orthorhombic FeIn$_{2}$La [Cmcm, No. 63] by r²SCAN -> volume 24.0 Å³/atom
orthorhombic GaV$_{12}$Zn$_{3}$ [Pmmm, No. 47] by r²SCAN -> volume 13.7 Å³/atom
monoclinic Al$_{5}$Fe$_{6}$ [C2/m, No. 12] by r²SCAN -> volume 13.0 Å³/atom
tetragonal NbRu$_{4}$V$_{3}$ [P4/mmm, No. 123] by r²SCAN -> volume 14.0 Å³/atom
PuBr2Cl6 [C2/c] by r2SCAN+rVV10 -> volume 31.3 Å³/atom
orthorhombic FeV$_{5}$ [Cmmm, No. 65] by r²SCAN -> volume 12.6 Å³/atom
monoclinic C$_{10}$H$_{2}$N$_{4}$O$_{8}$Pb$_{3}$ [C2/c, No. 15] by r2SCAN+rVV10 -> volume 12.9 Å³/atom; vs lab value: volume = 13.23 Å³/atom (273 K, diffraction)
tetragonal Ag$_{2}$MgS$_{4}$Ti [I-4, No. 82] by r²SCAN -> volume 22.7 Å³/atom
monoclinic GeInLaSe$_{4}$ [P2$_{1}$, No. 4] by r2SCAN+rVV10 -> volume 28.4 Å³/atom
Y2MgIr4Si3 [P-4m2] by r²SCAN -> volume 17.1 Å³/atom
tetragonal AuGaTe$_{2}$ [I-42d, No. 122] by r2SCAN+rVV10 -> volume 29.6 Å³/atom
CePd2In4 [Pnma] by r²SCAN -> volume 21.9 Å³/atom
tetragonal Au$_{5}$GaMg$_{2}$ [I4/mmm, No. 139] by r²SCAN -> volume 17.2 Å³/atom
tetragonal CuO$_{4}$Pt [I4$_{1}$md, No. 109] by r²SCAN -> volume 10.2 Å³/atom
trigonal Ba$_{3}$Fe$_{2}$O$_{9}$Y [P3m1, No. 156] by r2SCAN+U -> volume 14.1 Å³/atom
orthorhombic GaNi$_{4}$Si [Pmc2$_{1}$, No. 26] by r²SCAN -> volume 11.0 Å³/atom